Computed values

According to r²SCAN+rVV10, Sc2S2Te (R3m) has a density of 3.959 g/cc, an average distance from each atom to its closest neighbor of 2.645 Å, a unit-cell edge length a of 3.815 Å, a c-axis lattice parameter of 28.12 Å and a ⟨d⟩ from the Sc site to its 6 NNs of 2.694 Å.

At the DFT-r2SCAN level, HfAl7 (Fm-3m) shows a density of 4.581 g/cc, an average distance from each atom to its closest neighbor of 2.866 Å, a unit-cell edge length a of 8.106 Å and a ⟨d⟩ from the Al site to its 12 NNs of 2.866 Å.

At the DFT-r2SCAN level, TaCoPtZn (I-4m2) shows a density of 14.90 g/cc, an average distance from each atom to its closest neighbor of 2.677 Å, a unit-cell edge length a of 3.896 Å, a c-axis lattice parameter of 7.347 Å and a ⟨d⟩ from the Co site to its 12 NNs of 2.703 Å.

According to DFT-r2SCAN, Zr6ScGa2N3 (C2/m) has a density of 6.402 g/cc, an average distance from each atom to its closest neighbor of 2.430 Å, a unit-cell edge length a of 5.613 Å, a unit cell dimension b of 9.683 Å, a c-axis lattice parameter of 7.594 Å and a β (conventional cell) of 103.5 °.

At the DFT-r2SCAN level, La2W4SiGe3C2 (I4mm) shows a density of 10.55 g/cc, an average distance from each atom to its closest neighbor of 2.354 Å, a unit-cell edge length a of 6.001 Å, a c-axis lattice parameter of 11.21 Å, a mean interatomic distance between silicon and its 5 nearest neighbouring atoms of 2.560 Å and a mean interatomic distance between germanium and its 5 nearest neighbouring atoms of 2.619 Å.

According to DFT-r2SCAN, zinc-blende BAs (uniaxial [110] strain of +0.8%) has a density of 5.161 g/cc, an average distance from each atom to its closest neighbor of 2.073 Å, a shortest bond length from As to its first coordination sphere of 2.073 Å, a longest As–neighbour distance in the first coordination sphere of 2.081 Å and an average strain perpendicular to the loading direction of -0.099 %. Measurements on unstrained BAs (F-43m) find a density of 5.22 g/cm³.

At the DFT-r2SCAN level, AuCuGa2Te3Se (Cm) shows a density of 6.562 g/cc, an average distance from each atom to its closest neighbor of 2.511 Å, a unit-cell edge length a of 8.512 Å, a unit cell dimension b of 8.457 Å, a c-axis lattice parameter of 7.401 Å and a β (conventional cell) of 125.1 °.

According to DFT-r2SCAN, hexagonal WSi2 has a density of 9.948 g/cc, an average distance from each atom to its closest neighbor of 2.564 Å, a unit-cell edge length a of 4.581 Å, a c-axis lattice parameter of 6.612 Å and a ⟨d⟩ from the W site to its 10 NNs of 2.618 Å. In the lab, WSi2 (P6222) shows a density of 10.12 g/cm³ (CrSi2 type (C40), X-ray density) and a = 4.614, c = 6.414 Å (hexagonal).

At the DFT-r2SCAN level, TiMn2Ga (Fm-3m) (remark: doubtful) shows a density of 6.630 g/cc, an average distance from each atom to its closest neighbor of 2.645 Å, a unit-cell edge length a of 6.108 Å and a ⟨d⟩ from the Ti site to its 8 NNs of 2.645 Å.

According to DFT-r2SCAN, SbB3N4 (P-4m2) has a density of 5.322 g/cc, an average distance from each atom to its closest neighbor of 1.677 Å, a unit-cell edge length a of 2.636 Å, a c-axis lattice parameter of 9.438 Å and a ⟨d⟩ from the Sb site to its 4 NNs of 2.477 Å.

According to DFT-r2SCAN, beta-BaZn2As2 has a density of 6.021 g/cc, an average distance from each atom to its closest neighbor of 2.740 Å, a unit-cell edge length a of 4.111 Å, a c-axis lattice parameter of 13.64 Å and a ⟨d⟩ from the Zn site to its 4 NNs of 2.559 Å. In the lab, it shows a = 4.12, c = 13.578 Å (powder, XRD).

According to DFT-r2SCAN, Tl2AlH5 (P4/mmm) has a density of 5.825 g/cc, an average distance from each atom to its closest neighbor of 2.004 Å, a unit-cell edge length a of 5.862 Å, a c-axis lattice parameter of 3.656 Å and a ⟨d⟩ from the Tl site to its 10 NNs of 2.814 Å.